Computed values

At the HSE06 level, scandium(III) sulfide (001) (Fddd) (10.9 Å film) shows a theoretical smallest direct gap of 2.598 eV. In experiments on bulk Sc2S3 (Fddd), the band gap is 2.78 eV.

At the HSE06+D3 level, H2HfSe (R-3m) shows a theoretical smallest direct gap of 1.554 eV and a hole mass (harmonic mean over directions) of 0.533 m_e.

According to HSE06, Cl2KTl (110) (Fm-3m) (5.3 Å film) has a theoretical smallest direct gap of 5.034 eV.

According to HISS, Cl4CsCu2Tl (010) (I222) (11.9 Å film) has a theoretical smallest direct gap of 5.111 eV.

At the HSE06 level, AuCaScTe3 (010) (P21/m) (10.3 Å film) shows a theoretical smallest direct gap of 0.834 eV.

According to HSE06, ClCsF6 (11-20) (R-3m) (11.4 Å film) has a theoretical smallest direct gap of 4.182 eV.

At the HSE06 level, GaAlSSe2 (Cc) shows a theoretical smallest direct gap of 3.233 eV.

At the HSE06 level, gamma-tellurium dioxide (100) (6.4 Å film) shows a theoretical smallest direct gap of 3.764 eV. Measurements on bulk TeO2 (alpha-TeO2 (paratellurite), P41212) find a smallest direct gap of 3.79 eV (powder, diffuse reflectance spectroscopy).

At the HSE06+D3(BJ) level, a freestanding sheet of ruthenium diselenide (C2/m) (2 layers) shows a theoretical smallest direct gap of 0.960 eV.

According to HISS, F8HfSn2 (C2/m) has a theoretical smallest direct gap of 5.591 eV and a hole mass (harmonic mean over directions) of 1.106 m_e.

According to HSE06, Pb4O2SBr2 (C2/m) has a theoretical smallest direct gap of 2.482 eV.

According to HSE06, Al3AsSb2 (10-10) (P63mc) (3.7 Å film) has a theoretical smallest direct gap of 2.227 eV.